Simulation summary

B1 PbTe, uniaxial [001] strain of +1% by PET-MAD-S 1.6 (machine-learned potential) (remark: without LO-TO splitting) => highest Γ-point phonon frequency 35 cm^-1; vs expt.: unstrained PbTe (Fm-3m): highest zone-centre phonon 31.69 cm⁻¹ (300 K, zone-centre TO phonon)
rock-salt CdTe (Fm-3m) by DFT (LDA) (remark: without LO-TO splitting) => highest Γ-point phonon frequency 91 cm^-1; vs expt.: CdTe (F-43m): highest zone-centre phonon 141 cm⁻¹ (Raman scattering)
AlZnLiF6 (P312) by DFT (PBEsol) (remark: without LO-TO splitting) => highest Γ-point phonon frequency 563 cm^-1
HfSTe (P3m1) by rVV10 (remark: without LO-TO splitting) => highest Γ-point phonon frequency 269 cm^-1
NiFeMn2 (P4/mmm) by SevenNet-l3i5 (machine-learned potential) (remark: doubtful: it relaxed to a cell whose proportions differ from the given one's by over 8%; without LO-TO splitting) => highest Γ-point phonon frequency 247 cm^-1
ordered W0.5Mo0.5Al5 (P312) by EAM (force field) (remark: without LO-TO splitting) => highest Γ-point phonon frequency 280 cm^-1
rock-salt CsCl (Fm-3m) by DFT (LDA) (remark: without LO-TO splitting) => highest Γ-point phonon frequency 118 cm^-1; vs expt.: CsCl (Pm-3m): highest zone-centre phonon 101 cm⁻¹ (film, far-infrared transmission)
Al3IrRu4Ti2 (P4mm) by SevenNet-0 (machine-learned potential) (remark: without LO-TO splitting) => highest Γ-point phonon frequency 338 cm^-1
3R-MoS2 (R3m), at 2 GPa by vdW-DF-C09 (remark: without LO-TO splitting) => highest Γ-point phonon frequency 466 cm^-1; vs expt.: MoS2 (P63/mmc) at ambient pressure: highest zone-centre phonon 470 cm⁻¹ (300 K, infrared reflectivity)
TaRuBa2O6 (Fm-3m) by MACE-MPA-0 (machine-learned potential) (remark: without LO-TO splitting) => highest Γ-point phonon frequency 721 cm^-1
InSb, biaxially strained by +1% in the (111) plane by PBE+D4 (remark: without LO-TO splitting) => highest Γ-point phonon frequency 175 cm^-1; vs expt.: unstrained InSb (zinc blende, F-43m): highest zone-centre phonon 180 cm⁻¹ (Raman spectroscopy)
epsilon-TiH2 (I4/mmm) by PET-OMAD-S (machine-learned potential) (remark: without LO-TO splitting) => highest Γ-point phonon frequency 1338 cm^-1
perovskite NiKF3, biaxially strained by -0.75% in the (001) plane by DFT (PBE) (remark: not the ground state; without LO-TO splitting) => highest Γ-point phonon frequency 395 cm^-1; vs expt.: unstrained NiKF3 (Pm-3m): highest zone-centre phonon 448 cm⁻¹ (at room temperature, by infrared reflectivity)
ordered Hf0.5Zr0.5 (P-6m2), biaxially strained by -1.5% in the (0001) plane by DFT (r2SCAN) (remark: without LO-TO splitting) => highest Γ-point phonon frequency 123 cm^-1
W2S3Se (P3m1), +1% biaxial strain in the (0001) plane by PBE+D3(BJ) (remark: without LO-TO splitting) => highest Γ-point phonon frequency 425 cm^-1
MgCdZn2S4 (P3m1) by MACE-MPA-0 (machine-learned potential) (remark: without LO-TO splitting) => highest Γ-point phonon frequency 351 cm^-1